Task: estimate the rev-vdW-DF2 result for Cu3Au-type HfPt3.
Answer: volume 16.1 Å³ per atom
Measurements on HfPt3 (P63/mmc) find a volume of 15.83 Å³/atom (diffraction).

Task: estimate the AM05+SOC result for WCl3 (Pm-3m) (remark: doubtful: a missing or small moment may come from starting with too little spin, or none).
Answer: density of states within about 0.2 eV of the Fermi level 0.930 states/eV per atom and mean Fermi velocity 4.003 10⁵ m/s